r2SCAN meta-GGA predicts that Mg4Nb2O9 (space group P63/m) has a ΔE_f of -2.9 eV atom⁻¹. Experiment gives Mg4Nb2O9 (P-3c1) a formation enthalpy of -3.057 eV/atom (powder, DSC heat of reaction of MgO with Nb2O5).

optB88-vdW gives Zr₆N (space group P3̄1m, no. 162) a ΔE_f of -0.6 eV atom⁻¹.

PET-OMat-S (machine-learned potential) predicts that Zn2HgTe3 (space group I212121) has a ΔE_f of -0.2 eV atom⁻¹.

MS-PBEl gives AlPd₃ (space group I4/mmm, no. 139) a ΔE_f of -0.7 eV atom⁻¹.

r2SCAN meta-GGA predicts that MoO₃ (space group Pbcm, no. 57) (remark: doubtful: two programs disagree under PBEsol) has a ΔE_f of -2.1 eV atom⁻¹. Experimentally, MoO3 (molybdite, Pnma) has a formation enthalpy of -745.2 kJ/mol (298 K).

DFT (PBEsol) gives Mg₄Ba₃O₇ (space group Immm, no. 71) a ΔE_f of -2.3 eV atom⁻¹.

PET-OMat-S (machine-learned potential) predicts that ordered Na₃AlAs₁.₅P₀.₅ (space group Cm, no. 8) has a ΔE_f of -0.5 eV atom⁻¹.

DFT (PBEsol) gives Mg₂BaS₃ (space group Immm, no. 71) a ΔE_f of -1.7 eV atom⁻¹.

r2SCAN meta-GGA gives MgCaSe₂ (space group Cmcm, no. 63) a ΔE_f of -1.8 eV atom⁻¹.

rSCAN predicts that GaInSb (space group P6₃/mmc, no. 194) has a ΔE_f of 0.1 eV atom⁻¹.

HSE06 hybrid DFT predicts that MnScRbCl₆ (space group P312, no. 149) has a ΔE_f of -2.1 eV atom⁻¹.

N12 predicts that MoCaBa₂O₆ (space group C2/m, no. 12) has a ΔE_f of -2.7 eV atom⁻¹.

WC gives CdMg3S3Se (space group R3m) (remark: doubtful: it includes the strain energy of another functional's geometry) a ΔE_f of -1.2 eV atom⁻¹.

HSE06 hybrid DFT gives Lu₄O (space group Pm3̄m, no. 221) a ΔE_f of -1.0 eV atom⁻¹.

r2SCAN meta-GGA gives Ba2ZrGeO6 (space group P4/mmm) a ΔE_f of -3.0 eV atom⁻¹.

DFT (PBEsol) predicts that In₂Cu₂PtPdZr₂ (space group P4̄m2, no. 115) has a ΔE_f of -0.6 eV atom⁻¹.

PET-MAD-S 1.6 (machine-learned potential) predicts that LaSrPSe (space group R3m, no. 160) has a ΔE_f of -2.1 eV atom⁻¹.

r2SCAN meta-GGA gives Co₅NiTi (space group P4/mmm, no. 123) (remark: doubtful) a ΔE_f of 0.2 eV atom⁻¹.

DFT (PBEsol) gives PtPdCs₄H₄ (space group Cmmm, no. 65) a ΔE_f of -0.3 eV atom⁻¹.

WC predicts that Hf2Ta3VC4 (space group C2) (remark: doubtful: it includes the strain energy of another functional's geometry) has a ΔE_f of -0.8 eV atom⁻¹.

DFT-LDA gives ordered PbS₀.₂Se₀.₆Te₀.₂ (space group R3m, no. 160) a ΔE_f of -0.5 eV atom⁻¹.

r2SCAN meta-GGA gives Pd₉Fe₂Hf (space group P3̄m1, no. 164) (remark: not the ground state) a ΔE_f of -0.4 eV atom⁻¹.

DFT (PBEsol) predicts that ordered PbS₀.₈Se₀.₂ (space group R3m, no. 160) has a ΔE_f of -0.4 eV atom⁻¹.

DFT-LDA predicts that RuYRbH₆ (space group F4̄3m, no. 216) has a ΔE_f of -0.5 eV atom⁻¹.

AM05 predicts that NiCu₂Y₆Mg₃ (space group Cmmm, no. 65) (remark: doubtful: it includes the strain energy of another functional's geometry) has a ΔE_f of -0.2 eV atom⁻¹.

DFT-LDA predicts that HgNa₂Te₂ (space group I4/mmm, no. 139) has a ΔE_f of -0.5 eV atom⁻¹.

DFT (PBEsol) gives Pd₂Mn (space group C2/m, no. 12) (remark: not the ground state) a ΔE_f of -0.2 eV atom⁻¹.

PET-OMat-S (machine-learned potential) gives Cu₂ScYSi₂ (space group Imm2, no. 44) a ΔE_f of -0.6 eV atom⁻¹.

optB88-vdW predicts that Ta₄Ni₂S₇O₅ (space group Amm2, no. 38) (remark: doubtful: it includes the strain energy of another functional's geometry) has a ΔE_f of -1.5 eV atom⁻¹.

HSE06 hybrid DFT gives Pd₃Zr (space group Pm3̄m, no. 221) a ΔE_f of -1.0 eV atom⁻¹. When Pd3Zr (P63/mmc) is measured, the formation enthalpy is -338 kJ/mol.

DFT-LDA predicts that Zn₂Au₂Ba₃As₄ (space group P3̄m1, no. 164) (remark: doubtful: it includes the strain energy of another functional's geometry) has a ΔE_f of -0.8 eV atom⁻¹.

WC predicts that ordered HfSn₀.₅Si₀.₅O₄ (space group Cmm2, no. 35) (remark: doubtful: it includes the strain energy of another functional's geometry) has a ΔE_f of -2.8 eV atom⁻¹.